[GFN1-xTB (tight binding)] α-Si3N4 [P31c], +2% biaxial strain in the (0001) plane: volume = 11.7 Å³ per atom; vs experiment: unstrained Si3N4 (P31c): volume = 10.49 Å³/atom (diffraction)
[MACE-MPA-0 (machine-learned potential)] Ge3 Sn2 Te5 [C2/m, monoclinic], (001) biaxial strain, ε = +0.5%: volume = 29.4 Å³ per atom
[GGA-PBEsol] C1 N1 Nb1 W1 [Pmma, orthorhombic], (001) biaxial strain, ε = -4.5%: volume = 9.7 Å³ per atom
[PET-OMat-S (machine-learned potential)] Al1 As3 Ga1 In1 [P3m1, trigonal]: volume = 25.6 Å³ per atom
[r²SCAN] Ag2 I3 [R-3c, rhombohedral]: volume = 32.3 Å³ per atom
[GGA-PBEsol] Cd3 Hg1 Te4 [P3m1, trigonal], (0001) biaxial strain, ε = -0.5%: volume = 34.1 Å³ per atom
[LDA] Ge4 S1 Se1 Te2 [Pm, monoclinic], Pm-type order, 17% pairs of dissimilar atoms: volume = 22.7 Å³ per atom
[GGA-PBEsol] Pr2CuS4 [I4/mmm]: volume = 20.1 Å³ per atom
[GGA-PBEsol] zinc-blende SiGe: volume = 21.2 Å³ per atom
[GGA-PBE] Sn2CO [R-3m]: volume = 15.5 Å³ per atom
[r2SCAN+rVV10] GeSi4C4Sn [P3m1], at 6 GPa: volume = 12.5 Å³ per atom
[LDA] S6 Sn2 Zr1 [P-3m1, trigonal]: volume = 21.5 Å³ per atom